Calculated properties

Crystal  Space group  System  Functional  Remark  Result  measured
In4ScLuS8  C2/m  -3% biaxial strain parallel to (010), zero out-of-plane strain  DFT-r2SCAN  without LO-TO splitting  top zone-centre optical mode 328 cm^-1  -
WMoCSi  Pmm2  -  PET-MAD-S 1.6 (machine-learned potential)  -  atomic volume 13 A^3/atom  -
InSbV2O8  P2  -  DFT-r2SCAN  doubtful  hole eff. mass (directional harmonic avg.) 1.597 m_0  -
Co3V2  I4/mmm  -  LDA (VWN)  -  electronic DOS in a window of about ±0.2 eV centered on the Fermi energy 1.048 states/eV per atom; near-E_F spin polarization -19.07 %; maximum spin magnetic moment on a single atom 1.083 μ_B  -
α-PtTi  -  -2% (001) biaxial strain  DFT-HSE06  -  atomic volume 15 A^3/atom  unstrained PtTi (Pm-3m): volume = 16.26 Å³/atom (diffraction)
GaRbGeCl6  P312  -  PBEsol+D3(BJ)  doubtful  hole eff. mass (directional harmonic avg.) 6.376 m_0  -
Ga5PtSc3  P-62m  -  DFT-r2SCAN  -  intrinsic resistivity at 300 K 28 μΩ cm  -
Ga4BP5  R3m  -  DFT-r2SCAN  -  lowest zone-centre optic mode frequency (negative when imaginary) 65.02 cm^-1  -
GaTlLa4Mg2N2  I4/mmm  -  DFT-r2SCAN  -  formation energy -0.8 eV atom⁻¹  -
ordered In0.25Ga0.75As  R3m  -  DFT-PBEsol  -  lowest zone-centre optic mode frequency (negative when imaginary) 39.47 cm^-1; lattice thermal conductivity (κ_xx + κ_yy + κ_zz)/3 at 300 K 16.72 W/mK; phonon thermal conductivity κ_ph in the plane normal to c at 300 K 18.54 W/mK; lattice thermal conductivity κ_L along c at 300 K 13.09 W/mK; isotropic average of the lattice thermal conductivity tensor at 300 K in the absence of isotopic disorder 16.89 W/mK  -
ordered In1.5Al0.5S3  Cm  +2.4% shear, axes [100] and [010]  DFT (LDA)  doubtful: the cells may differ in a second way, such as a distortion that only some of them made, so their differences needn't come from the stated change  ΔE vs. the undeformed cell 0.142 meV per atom; τ_shear 0.509 GPa  -
GaAuTe2  I-42d  at the lattice parameters of AuInTe2  DFT-r2SCAN  -  lowest zone-centre optic mode frequency (negative when imaginary) 16.88 cm^-1  -